When a neutral Zn vacancy (site 4 of 7) in MgZn7S4Se4 in P1 (32-atom cell, from the pure elements) is calculated with SevenNet-l3i5+D3(BJ) (machine-learned potential), the defect formation enthalpy ΔH_f is 3.15 eV. When a substitutional In impurity at the Mo site (InMo) in MoAl5 intermetallic in R-3c (1/8 substitution) is calculated with OFR2, the DOS near E_F (about ±0.4 eV) is 0.352 states/eV per atom. We ran r²SCAN on the (10-11) surface of Ag4In in R-3m (7.7 Å film) and found that its average nearest-neighbor distance ⟨d_NN⟩ is 2.832 Å, its film thickness t from the outermost nuclear positions is 6.286 Å and its separation of the closest pair of atoms is 2.815 Å. We ran optB88-vdW on a substitutional Zn impurity at the Si site (ZnSi) in yttrium platinum silicide Y2PtSi3 in P6/mmm (1/12 substitution) and found that its DOS near E_F (about ±0.4 eV) is 0.378 states/eV per atom. When a thin (010)-oriented layer of ScAsTe (about 8 Å thick, orientation given in the ordered crystal's axes, with bismuth in place of the outermost arsenic) is calculated with PBEsol, the average nearest-neighbor distance ⟨d_NN⟩ is 2.785 Å, the thickness between the outermost atoms is 6.629 Å and the substituent–host nearest-neighbor distance in the film is 2.827 Å. We ran r²SCAN on a substitutional Bi impurity at the Zr site (BiZr) (site 1 of 2) in zirconium titanium oxide Zr3TiO8 in Cmmm (1/6 substitution) (remark: doubtful) and found that its net spin magnetic moment per cell is 0.500 μ_B and its max. atomic spin moment m_s is 0.081 μ_B. When the (010) surface of ZnSn4 in Ccce (11.8 Å film) is calculated with r²SCAN, the γ_surf is 0.44 J m-2. We ran LDA on a neutral Te-site vacancy (VTe) (3-fold site) in a sheet of Sb2Te5 (35-atom supercell) and found that its CBM depth below vacuum is 4.32 eV. We ran PBEsol on CsKSr2STe2 in Cm and found that its atomic volume is 38.7 A^3/atom. When a substitutional S impurity at the O site (SO) (6-fold site) in low-temperature orthorhombic La2CuO4 (1/16 substitution) is calculated with r2SCAN+D3(BJ), the substitution energy E_sub is 3.49 eV. We ran r²SCAN on the thallium iron selenide TlFeSe2 in C2/m (remark: not the ground state; doubtful) and found that its unit cell dimension a is 12.02 Å, its b is 5.251 Å, its length of lattice vector c is 7.061 Å, its D_calc is 7.081 g/cm³, its average nearest-neighbor distance ⟨d_NN⟩ is 2.464 Å and its lattice parameter β (conventional cell) is 118.3 degrees. In experiments on it, a = 11.973, b = 5.49, c = 7.111 Å (X-ray diffraction, on the paper's own axes). We ran HISS on the (11-20) surface of cesium indium vanadium chloride CsInVCl6 in P312 (9.8 Å thick) (remark: not the ground state; doubtful: the result may owe much to the strain of another method's geometry) and found that its theoretical VBM–CBM gap is 0.78 eV. When the (001) surface of LaIn3Bi2 in C2/c (13.8 Å film) is calculated with WC (remark: doubtful), the DOS near E_F (about ±0.2 eV) is 0.428 states/eV per atom. When the (010) surface of CsAsH in C2/m (8.5 Å thick) is calculated with r2SCAN+D3(BJ)+SOC (remark: doubtful: it includes the strain energy of another functional's geometry), the γ_surf is 0.46 J m-2. We ran LDA on the scandium indium gallium nitride Sc2InGa2N5 in C2/m (remark: doubtful: it includes the strain energy of another functional's geometry) and found that its ΔE_f is -1.00 eV/atom. When the (010) surface of Cd3Hg2STe4 in P1 (4.5 Å film) is calculated with HSE06, the theoretical E_g (direct) is 2.445 eV. We ran LDA on Sc3IrGa5 in P31m and found that its DOS near E_F (about ±0.4 eV) is 0.387 states/eV per atom. We ran HSE12 on the (110) surface of Ag4Cu intermetallic in I4/m (13.4 Å thick) and found that its DOS near E_F (about ±0.2 eV) is 0.230 states/eV per atom. We ran WC on the neutral H interstitial (H_{i}) in Ba2MgSeO6 in Fm-3m (40-atom supercell) and found that its net spin magnetic moment per cell is 0.925 μ_B and its max. atomic spin moment m_s is 0.158 μ_B. We ran r²SCAN on the (001) surface of Rh2MoO6 in P42/mnm (18.0 Å film) and found that its average nearest-neighbor distance ⟨d_NN⟩ is 1.924 Å, its film thickness t from the outermost nuclear positions is 16.43 Å and its separation of the closest pair of atoms is 1.799 Å. We ran HSE06 on a substitutional Sb impurity at the Ge site (SbGe) (site 4 of 4) in Ge4SSe3 in P21 (1/16 substitution) (remark: doubtful: the k-mesh, or the interpolation on it, may be too coarse) and found that its theoretical largest energy gap near the Fermi level is 1.157 eV. When GeS0.25Se0.75 (alloy, Pnma) is measured, the band gap is 1.27 eV (nanostructure, diffuse reflectance). When the (010) surface of Pb2SeTe in C2/m (17.8 Å thick) is calculated with PBEsol, the ionisation energy is 4.73 eV. When the (001) surface of europium hafnium sulfide EuHfS3 in Pnma (12.9 Å thick) is calculated with PBEsol, the γ_surf is 0.77 J m-2. When Co4PtNi4 intermetallic in I4/mmm is calculated with EAM (force field), the lowest optical phonon frequency at Γ (imaginary shown as negative) is 122.0 cm-1. We ran r2SCAN+D3(BJ) on a neutral Zr interstitial in HfZrTaS6 in P312 (27-atom cell) and found that its DOS near E_F (about ±0.4 eV) is 0.398 states/eV per atom. We ran PBEsol on the manganese iron boride MnFe3B4 in Pmm2 and found that its DOS near E_F (about ±0.4 eV) is 0.695 states/eV per atom, its DOS spin polarization near E_F is -35.73 % and its max. atomic spin moment m_s is 1.562 μ_B. When La substituting for Sr in SrMg11Pt in C2/m (1 in 4) is calculated with HSE06, the substitution energy E_sub is -0.60 eV. When a substitutional Mn impurity at the Cd site (MnCd) (site 3 of 4) in cadmium mercury telluride Cd4Hg3Te7 in R3m (1/12 substitution) is calculated with PET-OMat-S (machine-learned potential), the substitution energy E_sub is 0.64 eV. When the tantalum nickel germanide Ta6NiGe2 in P-62m is calculated with PBEsol, the ΔE_f is -0.31 eV/atom. When the (11-20) surface of Cd2ZnS2Te in P3m1 (10.4 Å thick) is calculated with PBEsol+D3(BJ), the ionisation energy is 5.25 eV. When a neutral Ag antisite on the Pt site (AgPt) in ScPt2Ag intermetallic in I4/mmm (32-atom cell, μ_i = μ_i(pure element)) is calculated with HSE06 (remark: doubtful: it includes the strain energy of another functional's geometry), the defect formation enthalpy ΔH_f is 1.20 eV. We ran HSE06 on the (100) surface of Sr3PdCu intermetallic in P21/m (14.1 Å thick) and found that its theoretical VBM–CBM gap is 0.00 eV.